Calculated properties

We ran r²SCAN+SOC on a (001)-oriented surface of PdAu6In2 (C2/m) (8.0 Å slab) (remark: doubtful: it includes the strain energy of another functional's geometry) and found that its surface energy is 1.0 J/m2. We ran HSE12s on Cr3Si-type Nb3Rh and found that its computed band gap is 0.0 eV. When it is measured, the band gap is 0 eV (a metal, no gap). When Cl replacing F (next to 1 As) in CuAsF5 (C2/c) (on 1 of 20 sublattice sites) is calculated with r²SCAN+D3(BJ)-ATM (remark: not the ground state), the net spin moment of the cell is 4 μB and the largest spin moment on one atom is 0.789 μB. We ran HSE03 on Sc2Se3 (P21/m) and found that its computed band gap is 1.7 eV. In experiments on Sc2Se3 (Fddd), the band gap is 2.13 eV. When LaSbO4 (I41/a) is calculated with HSE06, the computed band gap is 4.6 eV. When I replacing Se (6-fold site) in Bi3Se4 (R-3m) (on 1 of 16 sublattice sites) is calculated with rVV10, the density of states within about 0.4 eV of the Fermi level is 0.466 states/eV per atom. When a (110) film of Pt2Ag3 (about 9 Å thick ({210} on the underlying cubic axes), with Au for the outermost Ag) is calculated with r²SCAN, the density of states within about 0.2 eV of the Fermi level is 0.527 states/eV per atom. We ran PBEsol+D3(BJ) on the (010) surface of InAl3P4 (Cm) (9.8 Å film) and found that its electron affinity is 3.9 eV. We ran HSE06 on Ba4Se3Te (I4/mmm) and found that its formation energy is -2.2 eV/atom. We ran LDA on the (110) surface of ZrNi5Al4 (P4/mmm) (6.1 Å film) (remark: doubtful: it includes the strain energy of another functional's geometry) and found that its surface energy is 2.0 J/m2. When BaSrGe2 (Pmc21) is calculated with r²SCAN, the density of states within about 0.2 eV of the Fermi level is 0.282 states/eV per atom. When a (100)-oriented surface of TlFeSe2 (C2/m) (15.4 Å slab) is calculated with r²SCAN (remark: not the ground state; doubtful), the work function is 4.0 eV. We ran PBEsol on Fe8Ni2InGa3 (Pm) and found that its density is 8.815 g/cm³, its mean distance to the nearest neighbour is 2.410 Å, its lattice constant a is 6.364 Å, its lattice constant b is 4.021 Å, its lattice constant c is 7.012 Å and its β of the conventional cell is 111.2 °. We ran r²SCAN+SOC on a neutral Pb vacancy (next to 1 S and 3 Te) in Pb3Cd5S6Te2 (Cm) (32-atom cell, from the pure elements) (remark: doubtful: it includes the strain energy of another functional's geometry) and found that its formation energy is 1.3 eV. When a (101)-oriented surface of BaRh2Ge2 (I4/mmm) (7.9 Å slab) is calculated with HISS (remark: doubtful: it includes the strain energy of another functional's geometry), the surface energy is 1.3 J/m2. When ZrAgCu (P-6m2) is calculated with GAM, the density of states within about 0.4 eV of the Fermi level is 0.684 states/eV per atom. We ran HSE06 on the neutral Sc vacancy (site 1 of 3) in Sc5NO5 (C2/m) (33-atom supercell) and found that its density of states within about 0.4 eV of the Fermi level is 0.159 states/eV per atom. When a neutral Sr-on-La antisite (site 1 of 2) in SrLa2ZrO6 (R3) (70-atom supercell) is calculated with PBEsol (remark: doubtful: the moment doesn't fit the electron count, so bands are partly filled on this k-mesh), the net spin moment of the cell is 0.843 μB and the largest spin moment on one atom is 0.044 μB. When the (11-20) surface of Sc2AsSb (R-3m) (3.9 Å film) is calculated with HSEsol (remark: doubtful: this k-mesh is coarse for a metal), the ionization energy is 5.0 eV. We ran HSE06 on a (010)-oriented surface of Ca3Ag2Ge4 (C2/m) (8.7 Å slab) and found that its work function is 3.6 eV. When a (100)-oriented surface of Pu2Pd2In (P4/mbm) (11.1 Å slab) is calculated with PBEsol (remark: not the ground state), the surface energy is 1.4 J/m2. We ran vdW-DF-cx on a (10-11)-oriented surface of Pd2AuSn4 (R-3m) (7.5 Å slab) (remark: doubtful: it includes the strain energy of another functional's geometry) and found that its surface energy is 0.9 J/m2. When Re replacing Nb in 2H-NbS2 (x_Re = 25%) is calculated with GFN1-xTB (tight binding) (remark: doubtful: it relaxed to a cell whose proportions differ from the given one's by over 8%), the density of states within about 0.4 eV of the Fermi level is 0.904 states/eV per atom. We ran rMS-RPBEl on a two-dimensional (2D) nanosheet of CdI2-type SiS2 (P-3m1) (thickness 1 layer) and found that its mean electron effective mass is 0.27 m_e. We ran r²SCAN on In2Al4As5Sb (P3m1) and found that its lattice constant a is 8.322 Å and its lattice constant c is 20.59 Å. We ran HSE06 on S replacing F in Fr2NaRhF6 (Fm-3m) (on 1 of 18 sublattice sites) and found that its computed gap between filled and empty levels is 0.000 eV. When a (10-10)-oriented surface of Y3Zn2Ga (P-3m1) (8.6 Å slab) is calculated with r²SCAN, the computed band gap is 0.0 eV. When a (110)-oriented surface of LaSc2Al3 (P4/mmm) (12.2 Å slab) is calculated with r²SCAN+SOC, the surface energy is 1.2 J/m2. We ran r²SCAN on Ca3MgS4 (Cmmm) and found that its density is 2.598 g/cm³, its mean distance to the nearest neighbour is 2.755 Å, its lattice constant a is 7.898 Å, its lattice constant b is 11.18 Å, its lattice constant c is 3.950 Å and its mean distance from S to its 6 nearest neighbours is 2.794 Å. When Mn4VFeGe2N2 (I422) is calculated with BEEF-vdW (remark: doubtful), the volume is 11 Å³/atom. When a neutral Mg vacancy (next to 12 Mg) in Mg14GaSn (P-6m2) (32-atom cell, from the pure elements) is calculated with LDA (remark: doubtful: it includes the strain energy of another functional's geometry), the formation energy is 1.0 eV. We ran PET-OMat-S (machine-learned potential) on WCr3 (Fm-3m) and found that its volume is 13 Å³/atom.